Simulation summary

compound & symmetry & observed & functional & volume [Å³ per atom] \\
\hline
hexagonal Al1 B3 Sn1 Ti3 & P-6m2 & - & r2SCAN & 13 \\
orthorhombic Al1 Au1 & Pnma & - & r2SCAN & 17 \\
orthorhombic Cu6 Na1 O8 & Pmn2$_1$ & - & r2SCAN & 11 \\
MgH2 & P-3m1 & MgH2 (P42/mnm): volume = 10.27 Å³/atom (diffraction) & r²SCAN+rVV10 & 11 \\
rhombohedral Cu1 La2 Li1 O6 & R-3 & - & r2SCAN & 11 \\
orthorhombic Mn2 Ni5 O8 & Immm & - & r²SCAN+U & 10 \\
tetragonal As7 Bi1 Cu24 S32 & P-42m & - & HSEsol & 18 \\
tetragonal Ag1 Hg1 & P4/nmm & - & PBEsol & 19 \\
monoclinic Na3 O6 Sr2 Ta1 & C2/m & - & r2SCAN & 14 \\
monoclinic P5 Sb1 & P2/m & - & r²SCAN+rVV10 & 23 \\
orthorhombic Ba4 O5 Zn1 & Imm2 & - & r2SCAN & 19 \\
Cs2NdYTe4 & P2/m & - & r2SCAN & 41 \\